crystal	symmetry	case	method	remark	result	measured
Sc3Be2Si2As	R-3m	-	DFT (PBEsol)	-	ρ_ph(300 K) along the most conductive axis 14.21 μΩ-cm; resistivity anisotropy ρ_max/ρ_min 2.06; phonon-limited electrical resistivity at 77 K from the Ziman formula 1.42 μΩ-cm; temperature coefficient of the phonon-limited resistivity at room temperature 0.42 % per K; τ_Drude(300 K) 18.5 fs; PBEsol plasma energy 3.93 eV	-
KBeCl3	R3m, rhombohedral	-	hybrid DFT (HSE06)	-	calculated lowest direct bandgap 6.42 eV; crystal density 1.75 g/cm^3; energy relative to competing phases 46 meV atom⁻¹	-
RbCuSc2Se4	Cmcm, orthorhombic	-	r2SCAN+rVV10, averaged at 300 K	-	mean hole effective mass m_h* 0.62 mₑ	-
LiZnGe	P4/nmm, tetragonal	-	r2SCAN+rVV10	-	calculated band gap 0.0 eV	-
LuNiSi2	Cmcm, orthorhombic	-	DFT (r2SCAN)	-	volume 15 Å³ per atom	-
RbBa3As2H	Imm2, orthorhombic	element: Ba	PET-MAD, harmonic (on a structure that the potential relaxed and DFT didn't)	-	minimum optical mode frequency at Γ from a machine-learning force field (MLFF, imaginary modes negative) 32 cm^-1; ω_max(Γ) (MLIP, no LO-TO splitting) 979 cm^-1; MLIP-predicted frequency of the softest cell-doubling mode (negative for an unstable mode) 17 cm^-1; wavenumber of the largest imaginary mode from a machine-learned force field (written as negative, 0 if absent) 0 cm^-1; upper limit of the phonon spectrum predicted by an ML potential 1048 cm^-1; average vibrational frequency calculated with a machine-learned force field 189 cm^-1	-
BaMgBiH	P3m1, trigonal	-	r2SCAN with independent particles and r2SCAN's gap, where absorption reaches 1 per μm	by direct transitions alone, 0.25 eV above the indirect gap	optical absorption edge taken at α = 1 μm⁻¹ 2.12 eV	-
wurtzite BP	P63mc	-	r2SCAN, at 300 K with vibrations	-	V(300 K) from r2SCAN with phonon contributions 11.79 Å³ per atom	BP (F-43m): volume = 11.77 Å³/atom (diffraction)
Na2CoS2	Ibam, orthorhombic	-	DFT (r2SCAN)	-	net spin moment 0.0 Bohr magnetons per atom	-
LiAg3	I4/mmm	-	DFT (r2SCAN)	-	crystal density 8.28 g/cm^3; energy relative to competing phases -5 meV atom⁻¹; atomization energy per atom 2.66 eV atom⁻¹; D(E_F) 0.27 per eV per atom	-
Y2Ti3WO12	P2_1/c, monoclinic	-	hybrid DFT (HSE06)	-	calculated E_g^SOC 4.25 eV	-
NbBO4	I4_1/amd, tetragonal	temperature: 300	DFT (r2SCAN)	-	lattice thermal conductivity along the most conductive direction at room temperature (BTE, r2SCAN) 45.87 W m⁻¹ K⁻¹; lowest directional κ_L at room temperature (r2SCAN, phonon BTE) 34.49 W m⁻¹ K⁻¹; κ_L,max/κ_L,min at room temperature (r2SCAN, BTE) 1.33; direction-averaged phonon thermal conductivity of the isotopically pure crystal at room temperature from the Boltzmann transport equation with r2SCAN 38.46 W m⁻¹ K⁻¹; mean relative phonon linewidth at room temperature (BTE, r2SCAN) 0.7 %; coherence fraction κ_C/(κ_P + κ_C) at room temperature from r2SCAN BTE calculations 1 %	-